According to r2SCAN+U, LiCoBO3 in P-1 has a hole mass 29° off the bc-plane normal of 18 m₀, a hole effective mass m_h* at 21° from [010] of 21 m₀ and a hole effective mass at 12° from [1−11] of 31 m₀.

According to r2SCAN+rVV10, Ba3GeCl2 in C2/c has an atomic volume of 35.6 Å³/atom.

According to r²SCAN, NaLiGeF6 in No. 149 has a Li quadrupolar coupling constant C_Q (absolute value) of 0.010 MHz, a highest zero-field quadrupole resonance frequency of the Li nuclei of 0.005 MHz, an EFG tensor eigenvalue V_zz for Ge of 0.78 ×10²¹ V/m², an electric field gradient asymmetry η at the germanium nucleus of 0.00, a Ge quadrupolar coupling constant C_Q (absolute value) of 3.72 MHz and a highest zero-field quadrupole resonance frequency of the Ge nuclei of 0.619 MHz.

According to r2SCAN+U, Ba2CoRuO6 in No. 12 has a max. atomic-sphere spin moment m_s of 2.87 Bohr magnetons.

At the r2SCAN+rVV10 level, MnC6O2N6H8 in No. 12 shows a ΔE_f of -0.18 eV per atom.

According to r²SCAN, Ba2RhPd in No. 11 has an ε_2 at 0.5 eV excluding the intraband (Drude) term of 3.8, an ε_2 at 0.75 eV excluding the intraband (Drude) term of 7.9, an ε_2 at 1 eV excluding the intraband (Drude) term of 7.9, an ε_2 at 1.25 eV excluding the intraband (Drude) term of 9.3, an ε_2 at 1.5 eV excluding the intraband (Drude) term of 14 and an ε_2 at 2 eV excluding the intraband (Drude) term of 14.

According to r2SCAN+rVV10, tetragonal CsPb2Cl5 has a band-gap shift per unit pressure of -42.2 meV/GPa, a computed hydrostatic deformation potential of the gap (dE_g/dlnV) of 0.77 eV, a computed direct-gap volume deformation potential a_V of 0.18 eV and a bulk modulus −V(∂P/∂V) of 18.3 GPa. When it is measured, the bulk modulus is 13.1 GPa (tetragonal layered, single crystal, 300 K, high-pressure single-crystal X-ray diffraction).

At the r²SCAN level, Sr2CdUO6 in No. 14 shows an atomic volume of 15.0 Å³/atom.

According to r²SCAN, Ac2Be2SiO7 in No. 113 has a r2SCAN gap without SOC of 4.90 eV.

According to r²SCAN, HfZrPd4Al2 in P-6m2 has a ΔE_f of -0.85 eV per atom.

At the r²SCAN level, CaPdF6 in P-31c shows a Bader partial charge averaged over Ca sites of 1.73 e, a Bader partial charge averaged over Pd sites of 1.94 e and a Bader partial charge averaged over F sites of -0.61 e.

According to HSE, Sr3AsN in P21/m has a computed direct band gap of 1.18 eV and a computed E_g^SOC of 1.12 eV.